DFT results

hexagonal hafnium mononitride (HfN) (P6₃/mmc)
functional: PBE
density of states within about 0.2 eV of the Fermi level: 0.388 states/eV per atom
mean Fermi velocity: 4.902 10⁵ m/s

Si3Ge2Sn (P3m1)
functional: GLLB-SC
remark: doubtful
electron effective mass: 0.15 m_e

rhombohedral Sr₃MgPtO₆ (R3̄c), [11̄00] axis strained uniaxially by +1.6%
functional: LDA
mean transverse strain: -0.394 %

Pb2InNbO6 (Amm2)
functional: PBEsol
formation energy: -1.8 eV/atom

trigonal ordered Mg₀.₅Cd₀.₅S (P3m1), lattice parameters set to MgCdSe₂ values
functional: PBEsol
calculated band gap: 1.4 eV

Zr3Ag (Pm-3m)
functional: r2SCAN
density of states within about 0.2 eV of the Fermi level: 1.332 states/eV per atom
mean Fermi velocity: 2.698 10⁵ m/s

tetragonal NiCuAl₂ (P4/mmm)
functional: PBEsol
bulk modulus: 154 GPa

trigonal AlB₃N₂P₂ (P3m1), under 1.5 GPa pressure
functional: GFN1-xTB (tight binding)
density of states within about 0.2 eV of the Fermi level: 0.109 states/eV per atom

orthorhombic ordered Mg₀.₄Zn₀.₆O (Imm2), biaxial ε_∥ = +1.2%, (010) plane
functional: PBEsol
energy relative to the unstrained cell: 2.245 meV/atom
mean in-plane stress, positive in tension: 2.679 GPa

tetragonal BaFCl (P4/nmm), biaxial ε_∥ = +2.25%, (001) plane
functional: PBEsol
volume: 23 Å³/atom
experiment: unstrained BaFCl (P4/nmm): volume 23.25 Å³/atom (diffraction)

KBiHf2O6 (Pmm2), +3% uniaxial strain along [100], other dimensions held
functional: PBE
electron effective mass: 1.41 m_e

Pt3NiGeSi3 (Pm), +1.6% biaxial strain in the (001) plane, other dimensions held
functional: PBE
density of states within about 0.2 eV of the Fermi level: 0.296 states/eV per atom
energy relative to the unstrained cell: 8.043 meV/atom
mean in-plane stress, positive in tension: 5.271 GPa

BiRuFe2O6 (R3)
functional: r2SCAN
density of states within about 0.2 eV of the Fermi level: 0.491 states/eV per atom
spin polarisation near the Fermi level: -99.02 %
largest spin moment on one atom: 3.917 μB

rhombohedral Sn₃SSe₅ (R3), biaxial ε_∥ = +1.5%, (0001) plane
functional: PET-OMAD-S+D3(BJ) (machine-learned potential)
volume: 23 Å³/atom

orthorhombic tridymite (SiO2) (C2221), +1.6% uniaxial strain along [100]
functional: HSE06
calculated band gap: 7.3 eV
experiment: unstrained SiO2 (phase not stated): band gap 9.0 eV (300 K)

monoclinic zirconium tetrabromide (ZrBr₄) (P2/c), biaxial ε_∥ = -3%, (001) plane
functional: r2SCAN+D3(BJ)
lattice constant a: 6.502 Å
lattice constant b: 7.569 Å
lattice constant c: 6.594 Å
density: 4.348 g/cm³
mean distance to the nearest neighbour: 2.548 Å
shortest distance from Br to its first shell of neighbours: 2.477 Å
experiment: unstrained ZrBr4 (phase not stated): density 3.98 g/cm³ (cubic)

CdZnCl4, sheet
functional: HSE06
calculated band gap: 5.7 eV

cubic CoRu₃Si₈ (Pm3̄m)
functional: SevenNet-l3i5 (machine-learned potential)
volume: 15 Å³/atom

cubic titanium (Ti) (Fm3̄m)
functional: WC
volume: 17 Å³/atom
experiment: Ti (P63/mmc): volume 17.66 Å³/atom (diffraction)

face-centered cubic tantalum metal
functional: LDA
volume: 18 Å³/atom
experiment: Ta (P-421m): volume 18.44 Å³/atom (295 K, diffraction)

cubic cobalt (Co) (Fd3̄m)
functional: WC
magnetic moment: 1.7 μB/atom
experiment: Co (phase not stated): saturation moment per atom 1.72 μB (saturation, low temperature)

orthorhombic WSnS₄ (Cmmm)
functional: rSCAN
density of states within about 0.2 eV of the Fermi level: 0.387 states/eV per atom

trigonal BaGaGeH (P3m1), biaxial ε_∥ = +3%, (112̄0) plane
functional: PET-OMat-S (machine-learned potential)
remark: without LO-TO splitting
highest zone-center phonon: 1087 cm-1

Ge (P43212), -0.75% uniaxial strain along [110]
functional: HSE06
remark: doubtful: the k-points may have missed a band edge, or a crossing of bands
calculated smallest direct gap: 0.803 eV

orthorhombic ordered W₀.₅Mo₀.₅ (Cmmm), biaxial ε_∥ = +1%, (001) plane
functional: PBE
longest distance from Mo to its first shell of neighbours: 2.777 Å
strain normal to the (001) plane: -0.900 %

MgNi6O8 (P-1)
functional: PBE+U
formation energy: -1.1 eV/atom

monoclinic ordered In₀.₅Ga₀.₅As₀.₇₅Sb₀.₂₅ (Pm), biaxial ε_∥ = +2%, (001) plane
functional: PBEsol
volume: 28 Å³/atom

monoclinic ordered Si₀.₈₇₅Ge₀.₁₂₅ (Cm)
functional: r2SCAN
calculated band gap: 0.6 eV

Na3OCl (Pm-3m), +1% biaxial strain in the (001) plane
functional: HSE06
calculated band gap: 3.7 eV

monoclinic ordered Sc₀.₅Al₀.₅N (C2/m), biaxial ε_∥ = -1.6%, (010) plane
functional: PBEsol
lowest optical phonon at the zone centre (negative if imaginary): 239.4 cm⁻¹
mean electronic relative permittivity: 8.071

wurtzite AlN (P63mc), +1% uniaxial strain along [11-20]
functional: PBEsol
calculated smallest direct gap: 4.040 eV
experiment: unstrained AlN (P63mc): band gap 6.0 eV (direct)

orthorhombic PdAg₂ZnAl₄ (Amm2)
functional: WC
calculated band gap: 0.0 eV